Simulation summary

r²SCAN gives Ca2VNi2 in #12 a volume of 19.8 Å³ per atom.
HSE06+D3 gives H5NI2 in Imm2 a volume of 19.9 Å³ per atom.
r²SCAN-L predicts that MgTa2Zr in #99 has a volume of 19.9 Å³ per atom.
r²SCAN predicts that InGa5BSb7 in R3m has a volume of 28.2 Å³ per atom.
r²SCAN+D3(BJ) predicts that K2NaLiCu4Se4 in #12 has a volume of 20.4 Å³ per atom.
SCAN gives rutile-type zirconium oxide in #136 a volume of 12.8 Å³ per atom. In the lab, ZrO2 (P21/c) shows a volume of 11.73 Å³/atom (298 K, diffraction).
r²SCAN predicts that Fr4SeS5 in #8 has a volume of 37.4 Å³ per atom.
PET-OMAD-S (machine-learned potential) predicts that CdSiBi2 in #122 has a volume of 33.0 Å³ per atom.